At the r²SCAN level, CuFe2Se4 (Fd-3m, #227) shows an average DOS within approximately ±0.4 eV of the Fermi level of 0.562 states/eV per atom, a spin polarization P close to the Fermi level of -60.74 % and a largest local magnetic moment (spin contribution) of 1.455 μ_B.
At the GGA-PBE level, WMo (Cmmm, #65) (ε_biax = +2% in the (001) plane) shows an a-axis lattice constant of 3.236 Å, a lattice constant b of 4.582 Å, a c-axis lattice parameter of 13.22 Å, a density ρ of 14.23 g/cm³, a mean nearest-neighbour distance of 2.729 Å and a distance from molybdenum to the closest atom in its first coordination shell of 2.721 Å.
At the PET-OMAD-S+D3(BJ) (machine-learned potential) level, Rb2TeCl3Br3 (R3m) shows a mean atomic volume of 30 Å3/atom.
According to LDA, HgZnSe2 (P63mc, #186) has a modulus of rigidity (Hill average) of 20.45 GPa, an E_Hill of 55.27 GPa, an elastic tensor component C11 of 86.24 GPa, an elastic tensor component C12 of 49.53 GPa, an elastic tensor component C13 of 44.34 GPa and an elastic tensor component C33 of 110.9 GPa.
When ZnO (P63mc) is measured, the volume is 11.90 Å³/atom (298 K, diffraction). At the GGA-PBE level, B4 ZnO shows a mean atomic volume of 12 Å3/atom.
According to mBJ, ScInO3 (R3c, #161) has a calculated band gap of 4.8 eV.
Experiment gives Ni (Fm-3m) a longitudinal speed of sound of 5630 m/s, or 5.63 km/s (from measured elastic properties), a transverse speed of sound of 2990 m/s and a Debye temperature of 390 K (bulk value). According to ADP (force field), Ni (Fm-3m) (started as fcc) has a polycrystalline longitudinal sound velocity of 5.745 km s⁻¹, a polycrystalline shear wave velocity of 3.090 km s⁻¹ and an elastic-constant Debye temperature T_D of 463.2 K.
At the PET-OMat-S (machine-learned potential) level, Ti3Mn3InSb (Amm2, #38) shows a bulk modulus B of 78 GPa.
At the GGA-PBE level, Ag3AuCu2Sn2 (Amm2, #38) (ε_biax = -0.75% in the (001) plane) shows an average DOS within approximately ±0.2 eV of the Fermi level of 0.266 states/eV per atom and an avg. in-plane stress (+ = tension) of -0.547 GPa.
At the r²SCAN level, B3 MgS (-0.75% [111] uniaxial strain) shows an E_strain of 0.378 meV per atom and a stress along the uniaxial loading direction (positive for tension) of -0.606 GPa.
According to PBE+D3(BJ), B4N3As (Pmm2, #25) has an average DOS within approximately ±0.2 eV of the Fermi level of 0.054 states/eV per atom.
At the optB88-vdW level, PtNiCu2 (R3m) shows a mean atomic volume of 13 Å3/atom.
At the MACE-MPA-0+D3(BJ) (machine-learned potential) level, MoSSe (P-6m2, #187) shows a mean atomic volume of 19 Å3/atom.
According to r²SCAN, SbNbP2Cl2 (P-6m2) (at 2 GPa) has an average DOS within approximately ±0.2 eV of the Fermi level of 0.436 states/eV per atom.
According to GGA-PBE, In2AlP3 (P-3m1, #164) (ordering with P3m1 symmetry, 33% of pairs unlike) has a density ρ of 4.948 g/cm³, a mean nearest-neighbour distance of 2.658 Å, an a-axis lattice constant of 3.812 Å and a c-axis lattice parameter of 18.64 Å.
In experiments on WP (Pnma), a = 5.732, b = 3.249, c = 6.225 Å (single crystal, 120 K, single-crystal XRD, on the paper's own axes). In experiments on unstrained WP (Pnma), the density is 12.4 g/cm³. According to GGA-PBE, MnP-type WP (Pnma) (+1% uniaxial strain along [100]) has an a-axis lattice constant of 5.812 Å, a lattice constant b of 3.263 Å, a c-axis lattice parameter of 6.228 Å, a density ρ of 12.08 g/cm³, a mean nearest-neighbour distance of 2.480 Å and a distance from tungsten to the closest atom in its first coordination shell of 2.480 Å.
At the GFN1-xTB (tight binding) level, a free-standing 2D crystal of TiSe2 (in-plane ε_xx = ε_yy = -3%) (remark: without LO-TO splitting) shows a maximum zone-center phonon frequency (no LO-TO splitting) of 277 cm-1.
According to GGA-PBE, KScHf2O6 (Amm2) (at 10 GPa) has a mean atomic volume of 13 Å3/atom.
At the r2SCAN+D3(BJ)-ATM level, KLiAu2S2 (Amm2, #38) shows a min. optical phonon freq. at Γ (imag. as negative) of -153.3 cm-1.
According to GGA-PBE, In3B5N8 (C2, #5) has a mean atomic volume of 11 Å3/atom.
According to PBE+D3(BJ), Sn3S5Se (Cm, #8) (+0.75% [100]/[010] shear strain) (remark: doubtful) has a CBM effective mass of 0.37 m₀.
At the HSE level, a free-standing 2D crystal of BP shows an electron affinity of 4.1 eV.
According to GGA-PBEsol, CrSi (P213) (+3% biaxial strain in the (001) plane, other dimensions held) has an average DOS within approximately ±0.2 eV of the Fermi level of 1.151 states/eV per atom, an E_strain of 31.81 meV per atom and an avg. in-plane stress (+ = tension) of 13.71 GPa.
According to r²SCAN, Sc2Ta2Al3 (P6/mmm, #191) (ε_biax = -1% in the (0001) plane) has an average DOS within approximately ±0.2 eV of the Fermi level of 0.533 states/eV per atom.
According to revPBE, norsethite BaMgC2O6 (R-3m, #166) (R32 starting configuration) (remark: doubtful: it includes the strain energy of another functional's geometry) has an energy relative to the R-3m phase of 0.01 meV per atom.
According to revPBE, ZrTi3O8 (Cm) (-3% biaxial strain in the (100) plane) (remark: doubtful) has a directionally averaged hole effective mass (harmonic mean) of 3.930 m₀.
According to GGA-PBE, VSiC2 (R3m, #160) has a density ρ of 3.866 g/cm³, a mean nearest-neighbour distance of 1.914 Å, an a-axis lattice constant of 3.106 Å, a c-axis lattice parameter of 15.89 Å and a V-site bond length averaged over the 4 nearest neighbours of 1.966 Å.
According to HSE06@PBE, a free-standing 2D crystal of MoS2 (in-plane ε_xx = ε_yy = +2.4%) has a calculated band gap of 1.7 eV.
According to PET-OMat-S (machine-learned potential), Ni3Sn2Sb2 (C2/m, #12) (ε_biax = -1% in the (001) plane) has an E_strain of 1.625 meV per atom and an avg. in-plane stress (+ = tension) of -1.393 GPa.
At the LDA level, a free-standing 2D crystal of MoReSe4 (remark: doubtful: it includes the strain energy of another functional's geometry) shows a ΔH_f of -0.4 eV/atom.
In the lab, SiO2 (P42/mnm) shows an optical gap of 8.75 eV (single crystal, 290 K, optical absorption threshold). According to GW (G0W0@PBEsol), alpha-quartz SiO2 has a calculated smallest direct gap of 9.181 eV.
At the GFN1-xTB (tight binding) level, WS2 (P63/mmc, #194) (ε_biax = +2.4% in the (0001) plane) shows an E_strain of 13.95 meV per atom and an avg. in-plane stress (+ = tension) of 5.250 GPa.